DFT results

- Ga2Ta3 (P4/mbm), (100) surface, 13.7 Å film: DFT-PBEsol avg. NN distance rNN 2.573 Å, film thickness (nucleus to nucleus) 12.48 Å, closest atom–atom distance 2.451 Å
- monoclinic Pt2SSe2Te (Cm): DFT-PBE (remark: doubtful: it includes the strain energy of another functional's geometry) heat of formation -0.35 eV per atom
- orthorhombic LaSbO4 (Cmc2_1): DFT-PBE theoretical energy band gap 2.13 eV
- rhombohedral Hf2CN (R-3m), S_{N} defect, 1 in 7: DFT-PBE substitution energy E_sub 2.14 eV
- rhombohedral GaS (R3m), nanosheet, 4 layers: PBE0@PBE theoretical minimum vertical band gap 3.293 eV [measured: bulk GaS (P63/mmc): smallest direct gap 3.05 eV]
- monoclinic PdSeS (P2_1/c), Se_{Pd} (q = 0) defect (site 1 of 2), 24-atom cell: optB88-vdW theoretical ε(lowest unoccupied) − ε(highest occupied) 0.000 eV
- monoclinic ScSi2NbTe8 (Cm), V_{Si} (q = 0) defect (next to 1 Sc and 3 Te), 36-atom cell: DFT-HSE06 theoretical ε(lowest unoccupied) − ε(highest occupied) 0.000 eV, M_tot per cell 0.000 Bohr magnetons, maximum local spin moment 0.000 Bohr magnetons
- monoclinic YCN (C2/m): DFT-HSE06 theoretical minimum vertical band gap 2.265 eV
- tetragonal ZrSeF2 (P4/mmm), Sb_{Zr} defect, 1 in 8: DFT-r2SCAN substitution energy E_sub 6.78 eV
- orthorhombic Fe5Co4Ni (Cmmm): DFT-PBEsol heat of formation 0.00 eV per atom
- rhombohedral graphite (C) (R-3m), neutral C vacancy, under -0.75% of biaxial strain in the (0001) plane, 32-atom cell, from the pure elements: r2SCAN+rVV10 (remark: doubtful: it includes the strain energy of another functional's geometry) formation enthalpy 8.24 eV [measured: C (graphite, P63/mmc): vacancy formation energy 7 eV (experimental estimate)]
- cubic PtCdPb (F-43m): DFT-PBEsol elastic modulus C44 21.14 GPa, Poisson's ratio νH in the Hill approximation 0.385, polycrystalline longitudinal elastic wave velocity vl 3.067 km/s, shear sound speed (polycrystalline) 1.326 km/s, Debye temperature from elastic constants 156.9 K
- tetragonal PbBi (P4/mmm), (110)-oriented surface, 12.5 Å film: DFT-PBE work function Φ 3.84 eV
- triclinic NbWS3Se (P1), Br_{Se} defect (next to 2 Nb and 1 W), 1 in 4: rVV10 substitution energy E_sub -0.61 eV
- hexagonal TiGeC2 (P6_3mc), In_{Ge} defect, 1 in 8: DFT (LDA) lattice parameter along the a axis 3.256 Å, lattice parameter c 10.87 Å, doped-site bond distance d_avg, averaged over the 4 nearest neighbours 2.165 Å, per-atom volume change ΔV/V0 1.920 %
- Cs3Mg3BrCl8 (Cm): DFT-PBEsol reciprocal of the direction-averaged inverse hole effective mass 1.469 mₑ, mixing enthalpy with respect to R-3m CsMgCl3 and R-3m CsMgBr3 1.600 meV per atom
- rhombohedral SnAl2GeO6 (R3): DFT-PBE me* 0.72 mₑ
- ZrHf2S6, sheet: DFT-PBEsol IP 6.31 eV
- otavite (CdCO3): DFT-PBE mean high-frequency relative permittivity 3.322, polarization-averaged long-wavelength refractive index 1.823, birefringence n∥ − n⊥ relative to the optic axis -0.253 [measured: refractive index 1.851 (otavite, calcite type, at 589 nm, in the basal plane)]
- Nb2CS2, P_{S} defect in a sheet, 25% P: DFT-r2SCAN vertical distance between the top and bottom atoms 5.713 Å, doped-site bond distance d_avg, averaged over the 3 nearest neighbours 2.540 Å, relative change in area per atom -0.495 %
- ordered FeSe0.25S0.75, nanosheet: WC (remark: doubtful) work function Φ 4.60 eV
- rhombohedral Ga4P2AsSb (R3m), (11-20)-oriented surface, 4.0 Å film: DFT-r2SCAN conduction band minimum below the vacuum level 3.62 eV
- orthorhombic LuYB8 (Pmc2_1): MACE-MPA-0 (machine-learned potential) heat of formation -0.58 eV per atom
- orthorhombic ZrTiN (Pmn2_1): DFT (LDA) lattice parameter along the a axis 3.124 Å, cell length b 5.125 Å, lattice parameter c 5.102 Å
- rhombohedral K2Mg3Ga3 (R3m): DFT-PBEsol lattice parameter along the a axis 5.064 Å, lattice parameter c 24.77 Å
- Sb2Se2Te (R-3m): PBE+D3 (remark: doubtful: the gap is so narrow that the bands may be crossed or inverted) theoretical minimum vertical band gap 0.135 eV
- LiZn, (111)-cut slab, about 14 Å thick, with Pd for the outermost Li: DFT-r2SCAN (remark: doubtful) density of states N(E) averaged over approximately EF ± 0.2 eV 0.292 states/eV per atom
- CaF2-type NiSi2, (110)-oriented surface, 7.6 Å film: DFT-PBEsol surface energy 1.34 J/m²
- tetragonal CdTeMoO6 (P-42_1m): HSE06@PBE theoretical minimum vertical band gap 4.718 eV [measured: band gap 3.59 eV (tetragonal)]
- MgO: GW (G0W0 from PBE) theoretical energy band gap 6.98 eV [measured: band gap 7.8 eV]
- tetragonal Pb2Mg3As2O2 (I4/mmm), Mg_{i} (q = 0) defect, 36-atom cell: DFT-HSE06 theoretical largest energy gap near the Fermi level 0.863 eV, theoretical ε(lowest unoccupied) − ε(highest occupied) 0.863 eV
- trigonal In3Al3P3Sb2As (P31m), (10-10)-oriented surface, 18.9 Å film: DFT-PBE theoretical minimum vertical band gap 0.628 eV